Simulation summary

1. hexagonal H2CdO2, -0.5% uniaxial strain along [0001]: PBE+D3(BJ) (remark: without LO-TO splitting) highest Γ-point phonon frequency 3683 cm⁻¹; vs observed: unstrained H2CdO2 (P-3m1): highest zone-centre phonon = 3607 cm⁻¹ (powder, infrared absorption)
2. rhombohedral CuAu4 in #166: PBE electronic DOS in a window of about ±0.2 eV centered on the Fermi energy 0.297 states/eV per atom
3. stannite HgCu2SiTe4, -2.4% biaxial strain in the (001) plane: PBEsol+D3 (remark: doubtful: the gap is so narrow that the bands may be crossed or inverted) calculated minimum direct energy gap 0.162 eV
4. AlB2-type YB2, -2% uniaxial strain along [11-20]: PET-MAD-S 1.6 (machine-learned potential) V/N 12.1 Å^3/atom; vs observed: unstrained YB2 (P6/mmm): volume = 12.12 Å³/atom (diffraction)
5. LiPt2Sn in P63/mmc, +1.5% biaxial strain in the (0001) plane, other dimensions held: LDA (remark: doubtful) electronic DOS in a window of about ±0.2 eV centered on the Fermi energy 0.398 states/eV per atom
6. hexagonal Sn6Mn6Sc in #191: PBE electronic DOS in a window of about ±0.4 eV centered on the Fermi energy 0.571 states/eV per atom, spin polarization P close to the Fermi level -15.50 %, largest single-site spin moment (m_max) 2.330 μ_B; vs observed: ordered moment = 2.19 μB (for Mn, 2 K, neutron diffraction)
7. rhombohedral Al2InSc2N5 in #160: PBEsol a-axis lattice constant 3.078 Å, c lattice constant 37.70 Å, density 5.296 g/cc, average nearest-neighbor distance 2.153 Å
8. Ba3SmCrTe6 in R-3c: PBE V/N 35.7 Å^3/atom
9. IrO2, sheet, +2% biaxial strain in its plane: PBEsol (remark: without LO-TO splitting) highest Γ-point phonon frequency 536 cm⁻¹
10. tetragonal ScCsTl2F6 in #87: r2SCAN V/N 20.2 Å^3/atom
11. orthorhombic InOCl in #70: r2SCAN+D3(BJ)-ATM formation energy -1.41 eV atom⁻¹
12. L12 Fe3Pt in #221: PET-OMat-S (machine-learned potential) min. optical phonon freq. at Γ (imag. as negative) 132.1 cm⁻¹
13. BaB6 in Pm-3m: PBE min. optical phonon freq. at Γ (imag. as negative) 182.5 cm⁻¹
14. cubic TiSrO3, on the lattice of BaTiO3: HSE06 calculated E_gap 3.08 eV; vs observed: unstrained TiSrO3 (Pm-3m): band gap = 3.2 eV (powder, photoelectrochemical photocurrent spectrum)
15. layered perovskite MoSr2O4 in #139: r2SCAN (remark: doubtful: it includes the strain energy of another functional's geometry) formation energy -2.76 eV atom⁻¹
16. monoclinic ZnHgCd2Se4 in #8, +1% biaxial strain in the (001) plane: PET-OMat-S (machine-learned potential) ΔE vs. the undeformed cell 1.088 meV atom⁻¹, mean biaxial stress (tension positive) 0.601 GPa